optB88-vdW gives Ca<sub>2</sub>Ti<sub>2</sub>MnO<sub>8</sub>(1 1 0) surface in C2/m (slab thickness = 5.2 Å) a VBM depth below vacuum of 5.4 eV.
HSE06@PBE predicts that the (100) surface of beta-Ga2O3 in C2/m (11.9 Å film) has a VBM depth below vacuum of 8.3 eV.
RPBE predicts that the (100) surface of In2PBr in Pmn21 (4.1 Å film) has a VBM depth below vacuum of 5.1 eV.
r²SCAN predicts that GaAlS<sub>3</sub>(0 1 0) surface in Cc (slab thickness = 12.8 Å) has a VBM depth below vacuum of 6.7 eV.
PBEsol gives a two-dimensional crystal of Ge<sub>3</sub>H (Cl substitution at the outermost H sites) a VBM depth below vacuum of 5.8 eV.
PBE gives ordered Cs<sub>0.5</sub>Rb<sub>0.5</sub>F(11-20) surface in R-3m (slab thickness = 8.4 Å) a VBM depth below vacuum of 5.2 eV.
PBE gives a two-dimensional crystal of WS<sub>2</sub> in P6<sub>3</sub>/mmc (2-layer stack) a VBM depth below vacuum of 5.1 eV. In experiments on WS2 (R3m), the ionisation energy is 5.74 eV (film, 1 layer).
PBE gives CuPt-ordered GaAs<sub>0.5</sub>Sb<sub>0.5</sub>(11-20) surface (slab thickness = 4.2 Å) a VBM depth below vacuum of 4.9 eV.
HSE06@PBE gives a sheet of Mo3SeS5 in Cm (1 layer) (remark: doubtful) a VBM depth below vacuum of 5.8 eV.
LDA predicts that a two-dimensional crystal of ordered Hf<sub>0.5</sub>Zr<sub>0.5</sub>SnS<sub>4</sub> in Pm (1 layer thick) has a VBM depth below vacuum of 6.8 eV.
HSE06@PBE gives ordered In<sub>0.25</sub>Ga<sub>0.25</sub>Al<sub>0.5</sub>N(11-20) surface in P3m1 (slab thickness = 6.5 Å) a VBM depth below vacuum of 6.3 eV.
PBEsol gives β-SiC(1 1 0) surface (10.8 Å film with H-terminated surfaces) a VBM depth below vacuum of 5.1 eV.